Calculated properties

With GGA-PBE, we obtain for ordered Ti₀.₅Zr₀.₅N in No. 187 a N(E) within ~0.2 eV of E_F of 0.286 states/eV per atom.
With GGA-PBEsol, we obtain for W₃Ta in No. 131 a N(E) within ~0.2 eV of E_F of 0.643 states/eV per atom, a G_H of 113.2 GPa, a Hill-averaged Young's modulus of 300.3 GPa, an elastic stiffness c11 of 560.9 GPa, an elastic stiffness c12 of 158.6 GPa and an elastic stiffness c13 of 159.6 GPa.
Calculations on Ti₂CuAl in No. 123 with GGA-PBEsol yield a N(E) within ~0.2 eV of E_F of 1.157 states/eV per atom, an average Fermi velocity of 2.978 10⁵ m/s, an unscreened plasma energy averaged over polarisation directions of 4.941 eV, a basal-plane Drude plasma energy ħω_p of 5.538 eV, a c-axis unscreened plasma energy of 3.451 eV and an orientation-averaged ρλ product of 7.499 10⁻¹⁶ Ω m².
Calculations on hcp Cd with GGA-PBEsol yield a N(E) within ~0.2 eV of E_F of 0.212 states/eV per atom, an average Fermi velocity of 14.49 10⁵ m/s, a G_H of 20.61 GPa, a Hill-averaged Young's modulus of 54.93 GPa, an elastic stiffness c11 of 128.2 GPa and an elastic stiffness c12 of 58.04 GPa. Experimentally, it has a shear modulus of 24 GPa (polycrystal, 298 K), a Young's modulus of 49.9 GPa (A3), a C11 of 115.2 GPa (single crystal, 300 K) and a C12 of 39.8 GPa (single crystal, 298 K).
Calculations on body-centered cubic Li with r²SCAN yield a N(E) within ~0.2 eV of E_F of 0.437 states/eV per atom, an average Fermi velocity of 9.320 10⁵ m/s, an unscreened plasma energy averaged over polarisation directions of 6.956 eV and an orientation-averaged ρλ product of 9.684 10⁻¹⁶ Ω m². In the lab, it shows a plasma energy of 6.4 eV (by fitting optical data).
With GGA-PBEsol, we obtain for LaB6 in Pm-3m (-2.4% biaxial strain in the (001) plane, other dimensions held) a N(E) within ~0.2 eV of E_F of 0.122 states/eV per atom, a total energy per atom referenced to zero strain of 19.59 meV/atom and a ⟨σ_∥⟩ (tension positive) of -13.77 GPa.
Calculations on ordered Sn₀.₁₂₅Si₀.₈₇₅ in No. 156 with r²SCAN yield a N(E) within ~0.2 eV of E_F of 0.074 states/eV per atom.
With PBE+D3(BJ), we obtain for white tin (Sn) a N(E) within ~0.2 eV of E_F of 0.475 states/eV per atom, an average Fermi velocity of 12.79 10⁵ m/s, an unscreened plasma energy averaged over polarisation directions of 9.127 eV, a basal-plane Drude plasma energy ħω_p of 9.423 eV, a c-axis unscreened plasma energy of 8.504 eV and an orientation-averaged ρλ product of 8.293 10⁻¹⁶ Ω m².
Calculations on TaVC₂ in No. 187 with r²SCAN yield a N(E) within ~0.2 eV of E_F of 0.554 states/eV per atom, an average Fermi velocity of 4.589 10⁵ m/s, an unscreened plasma energy averaged over polarisation directions of 5.442 eV, a basal-plane Drude plasma energy ħω_p of 4.645 eV, a c-axis unscreened plasma energy of 6.760 eV and an orientation-averaged ρλ product of 8.629 10⁻¹⁶ Ω m².
With GGA-PBEsol, we obtain for Hf₂CSn MAX phase a N(E) within ~0.2 eV of E_F of 0.372 states/eV per atom.
With r²SCAN, we obtain for TiB in No. 62 a N(E) within ~0.2 eV of E_F of 0.458 states/eV per atom.
With GGA-PBE, we obtain for hexagonal close-packed Y a N(E) within ~0.2 eV of E_F of 1.944 states/eV per atom and an average Fermi velocity of 2.592 10⁵ m/s.